Calculated properties

Crystal	Symmetry	experiment	Functional	Remark	V/N [Å³ per atom]
ScCo2Ga3	Cmcm	-	HSE06	-	14.5
Ra2Mg2SbPH2	Pm	-	HSE06	-	24.9
MoCo3Ni4	I4/mmm	-	EAM (force field)	-	11.5
MgZn5STe5	Pm	-	SevenNet-l3i5+D3(BJ) (machine-learned potential)	-	27.4
Ba2SrZn3O6	C2	-	HSE06	-	16.3
NbPd	C2/m	-	PET-MAD-S 1.6 (machine-learned potential)	-	16.5
YMoN3	P21/m	-	r²SCAN	-	15.4
Sc3Hf2ZrIr6	Cmmm	-	HSE03	-	17.1
Mg2Cr2O7	C2/m	-	PBEsol	-	11.7
ordered Mg0.2Hg0.8Se0.1S0.7Te0.2	C2	-	r²SCAN	-	27.4
ordered Si0.75Ge0.25O2	P21212	-	HSE06	-	15.3
Cs3KSc2In2O8	C2/m	-	r²SCAN	-	16.2
KLi2AcBi2	P-3m1	-	PET-OMat-S (machine-learned potential)	-	32.5
ScInAlN3	C2/c	-	PET-OMat-S (machine-learned potential)	-	11.1
ilmenite zinc metastannate	-	-	HSE06	-	11.4
ordered Hf0.25Zr0.75SeH2	R3m	-	PBEsol	-	11.9
SrAg2Zn	R-3m	-	PBEsol	-	23.4
CoPt2	I41/amd	-	r²SCAN	-	14.2
W6Mo3Cr3C7N5	P1	-	r²SCAN	doubtful: the cells may be in different spin or electronic states, so their differences needn't come from the stated change	9.8
LiSiGeAs3	Cc	-	r²SCAN	-	22.2
ordered Rb3Ta0.5Nb0.5Se3Te	Cm	-	r²SCAN	-	38.4
Rb2Bi2O5	P1	-	MACE-MPA-0 (machine-learned potential)	doubtful: the cells may differ in a second way, such as a distortion that only some of them made, so their differences needn't come from the stated change	22.2
ordered ZnSn0.75Ge0.25N2	P1	-	r²SCAN	-	13.0
ordered Ga0.4Al0.6	R-3m	-	PBEsol	-	16.6
ZrO2	P42/nmc	volume = 11.16 Å³/atom (diffraction)	PBEsol	-	11.1
MgIrRhAl	F-43m	-	r²SCAN	-	13.9
TiNbCu	P4/nmm	-	BEEF-vdW	-	15.9
beta-MgAgSb	P4/nmm	MgAgSb (I-4c2): volume = 22.27 Å³/atom (diffraction)	r2SCAN+D3(BJ)	-	21.6
Ga6P5As	P31m	-	r²SCAN	-	20.6
SmTlSe2	R-3m	-	PBEsol	-	28.8
ordered AgCu2AsSe1.5S2.5	Cm	-	PBEsol	-	20.2
strontium thiogallate	I422	-	MS1	-	24.4